formula & symmetry & case & functional & remark & result & measured \\
\hline
Ga2AlNAs2 & No. 44 & under uniaxial strain of +1.5% in the [100] direction & DFT-PBEsol & - & strain energy Es 1.799 meV atom⁻¹; axial stress under uniaxial loading (tensile positive) 2.151 GPa & - \\
Zn4HgTe5 & No. 44 & - & PET-OMAD-S (machine-learned potential) & - & polycrystalline shear modulus in the Voigt-Reuss-Hill approximation 19.63 GPa; Hill-averaged Young's modulus 51.65 GPa; Poisson's ratio (Voigt–Reuss–Hill average) 0.315; polycrystalline longitudinal sound velocity 3.412 km/s; transverse elastic wave velocity in the polycrystal 1.772 km/s; θD from the mean sound velocity 191.7 K & - \\
SnHf5Se12 & No. 22 & - & DFT-PBEsol & - & E_form -1.07 eV per atom & - \\
Pt2Co3Rh & No. 10 & - & AM05 & - & density of states N(E) averaged over approximately EF ± 0.2 eV 1.320 states/eV per atom; spin polarization P close to the Fermi level -39.73 %; largest local spin magnetic moment μ_spin 1.802 μB & - \\
Pb4Cd2Se3STe2 & Cm & - & DFT (r2SCAN) & - & V/N 28.4 Å3/atom & - \\
PtSi2 & Fm-3m & - & PET-OMat-S (machine-learned potential) & - & lowest optical-branch frequency at the BZ center (negative for an imaginary mode) 222.9 cm-1 & - \\
InPt4Sr & No. 216 & - & DFT-PBEsol & - & computed VBM–CBM gap 0.00 eV & - \\
monoclinic TiNi & - & [100]–[010] shear strain: +1.2% & hybrid DFT (HSE06) & without LO-TO splitting & highest Γ-point phonon frequency 260 cm-1 & - \\
L12 CrPt3 & Pm-3m & -1.5% biaxial strain in the (001) plane & DFT (LDA) & - & V/N 13.8 Å3/atom & unstrained CrPt3 (Pm-3m): volume 14.52 Å³/atom (diffraction) \\
t-hafnium dioxide & - & - & hybrid DFT (HSE06) & - & computed VBM–CBM gap 6.38 eV & HfO2 (amorphous): band gap 5.7 eV (electron energy loss spectroscopy) \\
HfBaN2 & No. 122 & - & DFT-PBEsol & - & average electronic part of the relative permittivity 6.542; static refractive index n(0) averaged over directions 2.558; birefringence (ne − no) -0.123 & - \\
BiMn2S & No. 12 & - & hybrid DFT (HSE06) & - & V/N 21.5 Å3/atom & - \\
HfTaCu & P4/nmm & - & DFT (LDA) & doubtful: it includes the strain energy of another functional's geometry & E_form 0.09 eV per atom & - \\
NaBrF2 & No. 194 & - & DFT (LDA) & - & computed VBM–CBM gap 1.20 eV & - \\
AgY2Ge & No. 38 & - & hybrid DFT (HSE06) & - & lowest optical-branch frequency at the BZ center (negative for an imaginary mode) 89.27 cm-1 & - \\
CuBe5 & No. 216 & - & DFT-PBEsol & without LO-TO splitting & highest Γ-point phonon frequency 953 cm-1 & - \\
RhV & No. 10 & (001) plane strained biaxially by +2% & DFT-PBEsol & - & density of states N(E) averaged over approximately EF ± 0.2 eV 0.779 states/eV per atom; strain energy Es 14.61 meV atom⁻¹; direction-averaged in-plane stress σip (positive for tension) 8.286 GPa & - \\
Al2InAs2Sb & No. 44 & - & hybrid DFT (HSE06) & - & lattice constant a 4.209 Å; b 4.236 Å; c 17.93 Å; mass per unit volume 4.574 g cm⁻³; avg. NN distance rNN 2.545 Å; mean nearest-neighbour (NN) distance of arsenic for a coordination number of 4 2.536 Å & - \\
Al3In3Y2 & No. 47 & - & hybrid DFT (HSE06) & without LO-TO splitting & highest Γ-point phonon frequency 256 cm-1 & - \\
AlSc2N3 & No. 139 & +2% biaxial strain in (001), no Poisson relaxation & DFT (r2SCAN) & - & strain energy Es 11.97 meV atom⁻¹; direction-averaged in-plane stress σip (positive for tension) 8.982 GPa & - \\
Ti8Zn3Pt & C2/m & - & SOGGA & - & computed VBM–CBM gap 0.00 eV & - \\
Ag3LiI4 & No. 121 & (001) plane strained biaxially by +1% & GFN1-xTB (tight binding) & - & V/N 34.6 Å3/atom & - \\
CuAuSrSi2 & No. 119 & under uniaxial strain of -1.6% in the [001] direction & hybrid DFT (HSE06) & - & V/N 18.6 Å3/atom & - \\
CoFe3Ce2P4 & No. 21 & - & MACE-MPA-0 (machine-learned potential) & - & θD from the mean sound velocity 438.1 K & - \\